- paraelectric SrBi₂Ta₂O₉ [I4/mmm, tetragonal]: r2SCAN meta-GGA unit-cell parameter a 3.911 Å, lattice parameter c 24.70 Å, mass density 8.891 g/cm³, mean distance to the closest neighbouring atom 2.107 Å, distance from oxygen to the closest atom in its first coordination shell 1.884 Å, longest O–neighbour distance in the first coordination sphere 2.307 Å; vs observed: a = 3.927, c = 25.142 Å (diffraction); SrBi2Ta2O9 (Cmc21): density 8.801 g/cm³ (from XRD lattice parameters)
- Ti6GaPb [Pm-3]: revPBE density of states within about 0.2 eV of the Fermi energy 1.434 states/eV per atom, spin polarization ratio near the Fermi energy 6.18 %, largest atomic spin magnetic moment 0.046 μB
- BaSrTi2O6 [Amm2], -1.5% uniaxial strain along [001]: GGA-PBE longest Sr–neighbour distance in the first coordination sphere 2.976 Å, average strain perpendicular to the loading direction 0.339 %
- orthorhombic SnGeSi₂O₈ [Cmm2, orthorhombic]: LAK mh* (harmonic average over directions) 1.455 mₑ